Calculations on VN [P6₃/mmc, no. 194] (+1% (0001) biaxial strain) with PET-OMat-S (machine-learned potential) yield a cell volume per atom of 8.7 Å^3/atom. In experiments on unstrained VN (Fm-3m), the volume is 8.82 Å³/atom (293 K, diffraction).

With DFT-PBE, we obtain for SnGeS2 [R-3m] (remark: without LO-TO splitting) a highest optical phonon frequency at Γ of 226 cm^-1.

Calculations on BiAuSe₂ [P3m1, no. 156] with DFT-PBE yield an electronic DOS in a window of about ±0.2 eV centered on the Fermi energy of 0.256 states/eV per atom and a ⟨v_F⟩ of 4.391 10⁵ m/s.

With HSE06@PBE, we obtain for Sn₂S₃Se [Imm2, no. 44] (-0.75% (001) biaxial strain) a calculated E_g^dir of 1.387 eV.

With PET-OMAD-S (machine-learned potential), we obtain for Ga2NP [P3m1] (-2.4% biaxial strain in the (0001) plane) a cell volume per atom of 15.0 Å^3/atom.

Calculations on SiO₂ [Ama2, no. 40] (-2% (100) biaxial strain) with GLLB-SC yield a calculated E_g^dir of 10.10 eV. Experiment gives unstrained SiO2 (P42/mnm) an optical gap of 8.75 eV (single crystal, 290 K, optical absorption threshold).

With DFT-PBE, we obtain for Zr₂GeO₃ [P6̄m2, no. 187] (remark: doubtful: it includes the strain energy of another functional's geometry) an E_f of -2.06 eV per atom.

With DFT-PBE, we obtain for tetragonal TiPbO₃ [P4mm, no. 99] (-1.6% (001) biaxial strain) (remark: doubtful: it relaxed to a cell whose proportions differ from the given one's by over 8%) a cell volume per atom of 14.0 Å^3/atom. As measured, unstrained TiPbO3 (P4mm) has a volume of 12.67 Å³/atom (158 K, diffraction).

With WC, we obtain for Al2PSb [P4/mmm] an E_f of -0.03 eV per atom.

Calculations on AlZr [P4/mmm, no. 123] (-0.8% uniaxial deformation along [001]) with DFT-r2SCAN yield an electronic DOS in a window of about ±0.2 eV centered on the Fermi energy of 0.682 states/eV per atom, a ⟨v_F⟩ of 5.236 10⁵ m/s, a strain energy of 0.324 meV/atom and a uniaxial stress (tension positive) of -0.868 GPa.

Calculations on Al₂Ga₃InP₆ [P3m1, no. 156] with DFT-PBE yield an elastic constant C13 of 36.13 GPa, an elastic constant C33 of 155.1 GPa, an elastic constant C44 of 39.48 GPa, a Poisson's ratio ν_H in the Hill approximation of 0.248, a H_V (empirical estimate) of 6.814 GPa and a longitudinal acoustic velocity (polycrystalline average) of 6.129 km s⁻¹.

Calculations on W₄S₅Se₃ [Pm, no. 6] (+1% (001) biaxial strain) with PET-OMAD-S+D3(BJ) (machine-learned potential) yield a strain energy of 3.145 meV/atom and an average in-plane stress (tensile positive) of 2.857 GPa.

With optB88-vdW, we obtain for PtWS₄ [P6̄m2, no. 187] a calculated VBM–CBM gap of 0.00 eV.

Calculations on V₂NiO₆ [C2/m, no. 12] with DFT (LDA) (remark: doubtful: it includes the strain energy of another functional's geometry) yield an E_f of -2.23 eV per atom.

With DFT (LDA), we obtain for Ti₃HfSi₃Ge [Pm, no. 6] (remark: doubtful: it includes the strain energy of another functional's geometry) an E_f of -0.80 eV per atom.

Calculations on TaLuO₄ [P2/c, no. 13] (+3% (001) biaxial strain) with DFT-PBE yield a distance from lutetium to the furthest atom in its first coordination sphere of 2.370 Å and a strain perpendicular to the (001) plane of -2.287 %.

Calculations on SnSi5C4Ge2 [Cm] (+0.75% biaxial strain in the (010) plane) with DFT-PBEsol yield an electronic DOS in a window of about ±0.4 eV centered on the Fermi energy of 0.145 states/eV per atom, a strain energy of 1.356 meV/atom and an average in-plane stress (tensile positive) of 2.087 GPa.

With DFT-PBEsol, we obtain for Ti₂CaBaO₆ [P4/mmm, no. 123] an E_f of -3.21 eV per atom.

With DFT-PBEsol, we obtain for Li₂NaF₃ [P2₁/m, no. 11] a configurational energy (P2/m ordering taken as zero) of -21.17 meV/atom.

Calculations on Al₃Zr₃Sc₂ [Amm2, no. 38] (at the lattice parameters of Lu₂Zr₃Al₃) with DFT-PBE yield a mean nearest-neighbor separation of 3.036 Å and an average Sc-site bond length (12 nearest neighbors) of 3.151 Å.

Calculations on InScSi₂O₇ [C2, no. 5] with DFT-PBE (remark: without LO-TO splitting) yield a highest optical phonon frequency at Γ of 1100 cm^-1.

With MACE-MPA-0 (machine-learned potential), we obtain for NiCo₃Si₄ [R3, no. 146] (-1.5% uniaxial deformation along [11̄00]) a cell volume per atom of 10.7 Å^3/atom.

Calculations on TiSnSi₂O₈ [I4̄m2, no. 119] with DFT-PBEsol yield an elastic constant C13 of 155.2 GPa, an elastic constant C33 of 450.0 GPa, an elastic constant C44 of 89.26 GPa, a Poisson's ratio ν_H in the Hill approximation of 0.309, a longitudinal acoustic velocity (polycrystalline average) of 8.583 km s⁻¹ and a transverse acoustic velocity v_T in polycrystalline form of 4.513 km s⁻¹.

Calculations on ZnCuO₂ [P3m1, no. 156] with MACE-MPA-0 (machine-learned potential) (remark: without LO-TO splitting) yield a highest optical phonon frequency at Γ of 498 cm^-1.